[HSE06@PBE] In4Ga4SSe7 in P3m1: theoretical smallest direct gap = 1.188 eV
[r2SCAN] B3Al2Sb5 in C2: volume = 22 Å³ per atom
[PBEsol] ZrNbCN in P4/mmm, P4/mmm-ordered, unlike-pair fraction 33%: density of states within about 0.4 eV of the Fermi level = 0.380 states/eV per atom
[r2SCAN+D3(BJ)] lithium hydroxide (LiOH) in P4/nmm, -2.4% uniaxial deformation along [110]: static dielectric constant = 7
[PBE] Sr2HfNbO6 in I4/m: formation energy = -3.1 eV per atom
[LDA] In3AlO6 in R3: formation energy = -2.3 eV per atom
[r2SCAN] Rh3Pb2S2 in R-3m, on the lattice of Rh3Pb2Se2: density of states within about 0.2 eV of the Fermi level = 0.420 states/eV per atom
[PET-MAD-S 1.6+D3(BJ) (machine-learned potential)] Ag4ClI3 in P3m1: formation energy = -0.5 eV per atom
[GFN1-xTB (tight binding)] rocksalt silicon carbide in Fm-3m: energy relative to the P3m1 structure = 824.3 meV/atom
[PBE] molybdenum phosphide (MoP) in P-6m2, +2.4% biaxial strain parallel to (0001), zero out-of-plane strain (remark: without LO-TO splitting): highest zone-center phonon frequency = 376 cm⁻¹ [measured: unstrained MoP (P-6m2): highest zone-centre phonon 409 cm⁻¹ (single crystal, Raman at room temperature)]
[PBE+D3(BJ)] W3MoSe8 in Pm: density = 8.730 g/cm³, mean distance to the nearest neighbour = 2.543 Å, lattice constant a = 5.908 Å, lattice constant b = 3.280 Å, lattice constant c = 12.56 Å, β of the conventional cell = 90.11 °
[PBEsol] Mg2STe in P3m1: shear modulus (Hill average) = 13.76 GPa, Young's modulus (Hill average) = 37.37 GPa, elastic constant C11 = 64.95 GPa, elastic constant C12 = 36.16 GPa, elastic constant C13 = 31.77 GPa
[CHGNet 0.3.0 (machine-learned potential)] Sn5SSeTe3 in I4mm, +3% biaxial strain in the (110) plane: energy relative to the unstrained cell = 3.327 meV/atom, mean in-plane stress, positive in tension = 0.412 GPa
[LDA] wurtzite MgTe in P63mc, +2.4% biaxial strain in the (11-20) plane: theoretical band gap = 1.9 eV [measured: unstrained MgTe (β, wurtzite, P63mc): band gap 3.49 eV (direct)]
[PBE+U] Gd3Co11Si4 in P6/mmm: formation energy = -0.4 eV per atom
[PBE] LiCu6Cd in P4/mmm: density of states within about 0.2 eV of the Fermi level = 0.314 states/eV per atom
[PET-MAD-S 1.6+D3(BJ) (machine-learned potential)] CdTaVO6 in P-1, P-1 order with 67% unlike pairs: transverse speed of sound in a polycrystal = 2.790 km/s, elastic Debye temperature = 401.2 K
[PBE] cobalt (Co) in Fm-3m: elastic constant C12 = 164.0 GPa, elastic constant C44 = 139.1 GPa, largest spin moment on one atom = 1.682 μB, Poisson's ratio (Hill average) = 0.291, longitudinal speed of sound in a polycrystal = 6.111 km/s, transverse speed of sound in a polycrystal = 3.318 km/s [measured: C12 160 GPa (298 K), C44 92 GPa (298 K), Poisson's ratio 0.337 (β (fcc), 298 K); Co (cubic close-packed (fcc), nanocrystalline, Fm-3m): ordered moment 1.8 μB (film, 21.6 nm, for Co, 300 K, SQUID magnetometry); Co (fcc + hcp): transverse speed of sound 2.98 km/s (polycrystal, cast, mixed 33% fcc and 67% hcp); Co (hcp, P63/mmc): longitudinal speed of sound 5798 m/s, or 5.798 km/s (polycrystal)]
[r2SCAN] YSc2AlN4 in Cccm (remark: doubtful: it includes the strain energy of another functional's geometry): energy relative to the I4/mmm order = 29.09 meV/atom
[SCAN] WTa7 in P2/m: density of states within about 0.2 eV of the Fermi level = 1.124 states/eV per atom
[PBE] InBPAs in R3m, at 2.5 GPa: volume = 18 Å³ per atom
[PBEsol] In3GaTe2Se2 in C2, +2.25% biaxial strain parallel to (010), zero out-of-plane strain: mean distance to the nearest neighbour = 2.739 Å, shortest distance from Ga to its first shell of neighbours = 2.455 Å, longest distance from Ga to its first shell of neighbours = 2.662 Å
[PBE] Ba2TiPbO6 in Amm2: formation energy = -2.4 eV per atom
[PBEsol] palladium monosilicide (PdSi) in P4/nmm: volume = 14 Å³ per atom [measured: PdSi (Pnma): volume 14.65 Å³/atom (diffraction)]
[PBEsol+D3] rocksalt zinc oxide in Fm-3m: theoretical smallest direct gap = 2.567 eV [measured: ZnO (P63mc): band gap 3.35 eV (300 K)]
[PBE+D3(BJ)] ScAl2BN4 in Cm: mean distance from the Sc site to its 4 nearest neighbours = 2.178 Å
[r2SCAN] NaLuTi2O6 in Amm2: theoretical smallest direct gap = 3.314 eV
[PBEsol] LuSbAs in C2, +3% uniaxial strain along [010]: density of states within about 0.4 eV of the Fermi level = 0.307 states/eV per atom, energy relative to the unstrained cell = 7.414 meV/atom, uniaxial stress, positive in tension = 3.610 GPa
[PBEsol] SrPbTi2S6 in P4/mmm, at 1 GPa: lattice constant a = 4.690 Å, lattice constant c = 9.394 Å, density = 4.685 g/cm³, mean distance to the nearest neighbour = 2.539 Å, shortest distance from Pb to its first shell of neighbours = 3.305 Å, longest distance from Pb to its first shell of neighbours = 3.316 Å
[PBE] bismuth oxyiodide (BiOI), two-dimensional (2D) nanosheet: electron affinity = 4.8 eV
[PBE] BiAlO3 in P63/mmc, at the lattice parameters of YAlO3: mean distance to the nearest neighbour = 1.911 Å, mean distance from the Bi site to its 6 nearest neighbours = 2.294 Å
[PET-OMat-S (machine-learned potential)] Ag2GaAlO4 in P-6m2, +1.6% equibiaxial strain in (10-10): volume = 12 Å³ per atom